hybrid DFT (HSE06) predicts that a neutral Al monovacancy in ordered In0.5Al0.5Sb in R3m, #160 (28-atom host supercell) has a largest single-site spin moment (m_max) of 0.061 μB.
DFT (LDA) predicts that an isolated sheet of ordered SnS1.5Se0.5 in Pm, #6 (4L) (remark: doubtful) has an ionisation energy of 6.52 eV.
r2SCAN+D3(BJ) gives HfSn2S5Se in P3m1, #156 a lattice parameter a of 3.673 Å and a cell length c of 17.91 Å.
optB88-vdW gives an isolated sheet of BiSbBr6 in R3, #146 (3L) an ionisation energy of 7.14 eV.
revTPSS predicts that neutral antisite In on the Ga sublattice in InGaAlP3 in Imm2, #44 (30-atom host supercell) has a calculated widest band gap in the vicinity of the Fermi level of 1.572 eV and a calculated E_gap (HOMO-LUMO) of 1.572 eV.
DFT-PBEsol gives the (11-20) surface of Sn2STe in R-3m (8.5 Å film) an ionisation energy of 4.53 eV.
DFT-PBE predicts that a (0001) film of Cu3Sn (about 9 Å thick) has a lattice parameter a of 5.600 Å, a mean NN distance of 2.642 Å and a geometric thickness (center to center of the outermost atoms) of 6.838 Å.
PET-OMat-S (machine-learned potential) gives a neutral H interstitial in AlScInN3 in P3m1, #156 (24-atom cell, chemical potentials of the pure elements) a ΔEf of 1.57 eV.
PW91 gives substitutional O on the N site (site 4 of 4) in GeSi2N4 in Cc, #9 (sublattice concentration 1/16) (remark: doubtful: it includes the strain energy of another functional's geometry) a substitutional energy of 0.79 eV.
PET-OMat-S (machine-learned potential) gives the (110) face of CsCl-type AuMg (9.2-Å-thick slab) a γ_surf of 0.80 J/m².
PBE+D3(BJ) predicts that an isolated sheet of LiC12 in P6/mmm, #191 (1 monolayer) has a mean NN distance of 1.501 Å, a geometric thickness (center to center of the outermost atoms) of 3.708 Å and a lattice parameter a of 4.292 Å.
LDA (VWN) gives an isolated sheet of ordered Sn0.5Ge0.5S2 in P2/m, #10 (1 monolayer) (remark: doubtful: it includes the strain energy of another functional's geometry) a cleavage energy of 0.18 J/m².
DFT (LDA) gives Hf3ZrSe8 in P-3m1 a mixing enthalpy with respect to P-3m1 HfSe2 and P-3m1 ZrSe2 of -0.010 meV/atom.
DFT (r2SCAN) gives Ga6As2PSb3 in P31m, #157 (remark: doubtful: it includes the strain energy of another functional's geometry) a formation energy per atom of -0.28 eV atom⁻¹.
PET-MAD-S 1.6 (machine-learned potential) predicts that Mg3SbAs in C2/m, #12 has a formation energy per atom of -0.61 eV atom⁻¹.
DFT (r2SCAN) predicts that a neutral Si monovacancy (site 4 of 5) in ordered TiSi0.875Ge0.125 in C2/m, #12 (32-atom host supercell) has a density of states within about 0.4 eV of the Fermi energy of 0.603 states/eV per atom.
WC predicts that the (110) face of MgLuLi2 in Fm-3m, #225 (7.5-Å-thick slab) has a work function φ of 2.76 eV.
optB88-vdW gives the (10-10) surface of Zr2NbN3 in P-3m1 (8.3 Å film) (remark: doubtful: it includes the strain energy of another functional's geometry) a γ_surf of 2.76 J/m².
rev-vdW-DF2 gives the (11-20) face of ordered InP0.4As0.6 in R3m, #160 (6.5-Å-thick slab) a calculated lowest direct band-gap energy E_dir of 0.835 eV. Experimentally, InP0.4As0.6 (alloy, F-43m) has a band gap of 0.79 eV (film, 77 K, photoluminescence).
DFT-PBE gives Si substituting for Ga (site 1 of 2) in defect chalcopyrite ZnGa2Te4 in I-4 (1 in 10) a lattice parameter a of 6.070 Å, a cell length c of 11.99 Å, a mean dopant-site bond length (CN = 4) of 2.628 Å and a ΔV_atom/V_atom of 0.188 %.
DFT (r2SCAN) gives VNbO4 in I-4m2, #119 a total magnetic moment per atom of 0.33 μB per atom.
DFT-PBE gives the (100) face of W3Ge2Si4 in C2/m, #12 (4.0-Å-thick slab) a calculated Eg of 0.00 eV.
DFT-PBEsol gives the (11-20) face of In3GaN3As in P3m1, #156 (8.9-Å-thick slab) a γ_surf of 0.51 J/m².
DFT (r2SCAN) gives substitutional vanadium on the Mn site in CrMnSb2 in Pnnm, #58 (sublattice concentration 1/8) a density of states within about 0.4 eV of the Fermi energy of 0.371 states/eV per atom, a spin polarization near EF of 48.48 %, a total spin magnetic moment of the cell of 54.07 μB and a largest single-site spin moment (m_max) of 3.912 μB.